DFT results

Crystal; Symmetry; Case; Theory; Computed direct band gap [eV]; experiment
C3H5AuClN; P21/m; -; PBEsol+D3(BJ); 3.861; -
Ag5PS4Cl2; Amm2; -; HSE06; 2.982; -
Sr2GeF8; C2/m; -; GW (G0W0@PBEsol); 9.468; -
α-lead difluoride; -; -; GW (G0W0@r²SCAN); 6.650; PbF2 (Fm-3m): band gap 5.84 eV (298 K, reflectance)
sodium silver aluminum chloride NaAg2AlCl6; R3; +1.6% biaxial strain in the (10-10) plane; HSE06; 4.312; -
lead mercury sulfide PbHgS2; R-3m; at 1.5 GPa; r²SCAN; 1.139; -
M-carbon (C); C2/m; -; GW (G0W0@PBE); 5.922; C (diamond, Fd-3m): smallest direct gap 7.02 eV (single crystal, 295 K, reflectance)
MgIn2SiN4; I-42m; +2.4% biaxial strain in the (001) plane; r²SCAN; 1.868; -
GaAlSe2; I4/mcm; +1.5% biaxial strain in the (001) plane; vdW-DF-C09; 0.336; -
K2PbCl4; C2/m; +1.6% biaxial strain in the (001) plane, other dimensions held; PBEsol; 3.268; -
NaLiGaSbS4; P2/m; on the lattice of NaLiScSbS4; PBEsol; 1.040; -
LiN3; R-3m; +2.25% shear strain between [0001] and [1-100]; PBEsol; 4.057; -